DFT results

Task: estimate the rVV10 result for orthorhombic MgTiAg4 (space group #65) (remark: doubtful: it includes the strain energy of another functional's geometry).
Answer: ΔHf 0.0 eV per atom

Q: What does DFT (r2SCAN) give for monoclinic CsKAuP (space group #11) (at a pressure of 1 GPa)?
A: The a is 6.167 Å, the cell parameter along the b axis is 6.253 Å, the unit-cell parameter c is 6.657 Å, the calculated density is 5.454 g/cm^3, the nearest-neighbor distance averaged over all atoms is 2.916 Å and the shortest Au–neighbor distance in the first coordination shell is 2.401 Å.

Q: What does DFT (PBEsol) give for orthorhombic InGa2Si (space group #47) (at the lattice parameters of InGa2Al)?
A: The directionally averaged bare plasma frequency is 9.498 eV and the direction-averaged ρλ is 7.317 10⁻¹⁶ Ω m².

Measurements on Ga2O3 (C2/m) find a highest zone-centre phonon of 767 cm⁻¹ (at room temperature, by Raman scattering, on a single crystal).
Q: What does DFT (PBEsol) give for beta-gallium oxide (space group #12) (+1% uniaxial deformation along [010]) (remark: without LO-TO splitting)?
A: The highest optical phonon frequency at Γ is 732 1/cm.

Task: estimate the r2SCAN+SOC result for monoclinic NiPtPd8Bi2 (space group #12) (at a pressure of 3 GPa).
Answer: volume 16 Å³ per atom

Q: What does DFT (PBEsol) give for monoclinic Y3ZnCd2In6 (space group #12)?
A: The theoretical energy band gap is 0.0 eV.

Task: estimate the optPBE-vdW result for trigonal Cd2OS (space group #156) (at a pressure of 0.5 GPa).
Answer: lowest ω_opt(Γ) (< 0 if imaginary) 41.13 1/cm

Q: What does hybrid DFT (HSE06) give for HfSn2O6 (space group P-31m)?
A: The lowest ω_opt(Γ) (< 0 if imaginary) is 108.0 1/cm.

Task: estimate the rSCAN result for trigonal HgPd2Cu3 (space group #164).
Answer: DOS near EF (about ±0.4 eV) 0.325 states/eV per atom

Task: estimate the AK13 result for orthorhombic CsHO (space group #36) ((001)-plane biaxial strain: +3%, cell clamped out of plane).
Answer: relative permittivity εr (electronic contribution, averaged over directions) 2.409 and long-wavelength refractive index n∞ averaged over polarisation directions 1.552

Task: estimate the AM05 result for orthorhombic La4Se3O4 (space group #38) (-2.4% (010) biaxial strain).
Answer: average of the two in-plane principal stresses (tension taken as positive) -3.797 GPa

Task: estimate the SCAN result for PbSnSSe (space group R3m) (remark: doubtful: the gap is so narrow that the bands may be crossed or inverted).
Answer: theoretical minimum direct band gap 0.118 eV

Task: estimate the SG4 result for orthorhombic indium tantalate (space group #65) (at the lattice parameters of GaTaO4).
Answer: lowest ω_opt(Γ) (< 0 if imaginary) -144.2 1/cm

Task: estimate the OFR2 result for Hf3Al4B2 (space group R32).
Answer: DOS near EF (about ±0.4 eV) 0.155 states/eV per atom

Task: estimate the DFT (PBEsol) result for RbMg4P2As (space group P4/mmm) (remark: without LO-TO splitting).
Answer: highest optical phonon frequency at Γ 346 1/cm

Task: estimate the DFT (PBEsol) result for rhombohedral Ge2Si2C (space group #160) (+2.4% (0001) biaxial strain).
Answer: volume 17 Å³ per atom

Task: estimate the DFT (r2SCAN) result for chalcopyrite silver aluminum selenide (space group #122) (+1% uniaxial deformation along [100]).
Answer: ΔE vs. the undeformed cell 0.278 meV/atom and applied uniaxial stress (σ > 0 for tension) 0.366 GPa

Q: What does SG4 give for orthorhombic HfGaAl (space group #74)?
A: The DOS near EF (about ±0.2 eV) is 0.322 states/eV per atom.

Task: estimate the PET-OMat-S (machine-learned potential) result for trigonal Hg2PdCu3 (space group #164).
Answer: lowest ω_opt(Γ) (< 0 if imaginary) 54.89 1/cm

Task: estimate the hybrid DFT (HSE06) result for trigonal RbLiSnCl6 (space group #149) (+1.6% (0001) biaxial strain).
Answer: theoretical minimum direct band gap 4.493 eV, ΔE vs. the undeformed cell 1.293 meV/atom and average of the two in-plane principal stresses (tension taken as positive) 0.415 GPa

Task: estimate the hybrid DFT (HSE06) result for orthorhombic Ca2Fe4B4ON (space group #65) (remark: doubtful).
Answer: volume 11 Å³ per atom

Task: estimate the DFT (PBEsol) result for tetragonal LiCo2GaSe4 (space group #121).
Answer: net magnetization 0.0 μB per atom

Task: estimate the r2SCAN+rVV10 result for hexagonal molybdenum phosphide ((11-20)-plane biaxial strain: +2%, cell clamped out of plane).
Answer: DOS near EF (about ±0.2 eV) 0.388 states/eV per atom, Fermi velocity averaged over the Fermi surface 6.200 10⁵ m/s, directionally averaged bare plasma frequency 5.345 eV, direction-averaged ρλ 11.77 10⁻¹⁶ Ω m², ΔE vs. the undeformed cell 20.50 meV/atom and average of the two in-plane principal stresses (tension taken as positive) 10.92 GPa

Q: What does DFT (r2SCAN) give for monoclinic Ti2TaGe3 (space group #10)?
A: The DOS near EF (about ±0.2 eV) is 0.662 states/eV per atom, the directionally averaged bare plasma frequency is 5.456 eV and the direction-averaged ρλ is 9.028 10⁻¹⁶ Ω m².

Q: What does hybrid DFT (HSE06) give for GaAl2BN4 (space group P3m1)?
A: The lowest ω_opt(Γ) (< 0 if imaginary) is 134.0 1/cm.

Task: estimate the SCAN result for tetragonal CaCuRuGe2 (space group #119) (remark: doubtful: it includes the strain energy of another functional's geometry).
Answer: ΔHf -0.5 eV per atom

Q: What does DFT (PBEsol) give for Ba2SrAs2 (space group P-3m1) (+1.5% biaxial strain in the (0001) plane)?
A: The volume is 36 Å³ per atom.

Task: estimate the PET-OMat-S (machine-learned potential) result for In4NPSbAs (space group I-4).
Answer: elastic stiffness coefficient c44 39.57 GPa, maximum zone-centre vibrational frequency of the computational cell 447.7 1/cm, mixing energy relative to In4NPAs2 and In4NPSb2 in the I-4 structure -0.664 meV/atom, polycrystalline Poisson's ratio ν (Hill average) 0.289, empirically predicted hardness HV 4.269 GPa and isotropic aggregate VP 4.132 km/s

Task: estimate the MN15-L result for Ga2AlNP2 (space group I-4m2).
Answer: electron effective mass m* 0.25 mₑ

Task: estimate the hybrid DFT (HSE06) result for tetragonal CdNi2Ga (space group #123).
Answer: theoretical energy band gap 0.0 eV

Q: What does optPBE-vdW give for rhombohedral KHBr2 (space group #166)?
A: The theoretical minimum direct band gap is 4.464 eV.

Task: estimate the RPA@r2SCAN result for SiGe (space group P-6m2).
Answer: ΔHf 0.0 eV per atom